Compound  Symmetry  System  observed  Method  Remark  Average electron effective mass [m_e]
InAlO3  #9  uniaxial strain ∥ [010]: +3%  -  PBE  -  0.38
ordered Cd0.75Zn0.25Se  #156  -2.25% biaxial (0001) strain at constant perpendicular cell length  -  PBE+D3(BJ)  -  0.08
cubic perovskite BaTiO3  -  (001) plane strained biaxially by -1.2%  unstrained BaTiO3 (P4mm): electron mass 6.5 m_e  SCAN  -  0.63
half-Heusler LiZnP  -  -  -  r2SCAN+D3(BJ)  -  0.31
CuAu-ordered InGaP2  P-4m2  -  InGaP2 (alloy, F-43m): electron mass 0.092 m_e (film, optically detected cyclotron resonance)  PBEsol+D3(BJ)  -  0.06
TiSiO4  Cmmm  -  -  r2SCAN  -  0.91
cubic perovskite CsMgF3  -  uniaxial strain ∥ [111]: -1.5%  -  PBEsol  -  0.43
SnCdSe2  -  free-standing 2D crystal, ε_xx = +3%, other strain components zero, x ∥ shortest lattice vector  -  r2SCAN+D3(BJ)  -  0.33
3C-SiC  F-43m  +3.6% shear strain between [001] and [110]  unstrained SiC (3C, F-43m): electron mass 0.32 m_e (conductivity)  PBE+D4  doubtful  0.29
Li8HfO6  #148  -  -  r2SCAN  doubtful  1.54
β-quartz SiO2  -  -  SiO2 (amorphous): electron mass 0.5 m_e (film, tunnelling effective mass, thermally grown thin oxide, Fowler-Nordheim tunnelling)  LDA  -  0.97
In2GaAl3N6  #8  (001) plane strained biaxially by -3.6%  -  PBE+D4  -  0.21
KAuS  Cmcm  -2.4% uniaxial strain along [001], other dimensions held  -  AM05  -  0.49
ScPb2NbO6  Pmm2  -  -  PBE  doubtful  0.96
ordered CdSe0.25Te0.75  #25  (100) plane strained biaxially by -1.5%  -  PBEsol  -  0.05
PbMg2Se3  P-3m1  -  -  PBEsol  -  0.26
YCuF2Cl2  #99  -  -  r2SCAN+rVV10  -  0.45
TiO2-II  #60  ε = +1.6% along [001], all other strain components zero  unstrained TiO2 (anatase, I41/amd): electron mass 1 m_e (approximate)  GFN1-xTB (tight binding)  doubtful  3.89
MgZn5O6  #146  -  -  PBE  -  0.19
ordered WSe1.25Te0.75  #156  (0001) plane strained biaxially by -3.6%  -  LDA  -  0.37
Zn2Cd4SeTe5  #25  (010) plane strained biaxially by +1.6%  -  LDA  -  0.04
TlI  -  free-standing 2D crystal, ε_biax = +2% in plane  -  r2SCAN  -  0.28
ZnSe2O5  #15  same cell size and shape as CdSe2O5  -  PBEsol  -  0.89
B1 NaBr  -  (001) plane strained biaxially by -1.2%  -  AM05  -  0.32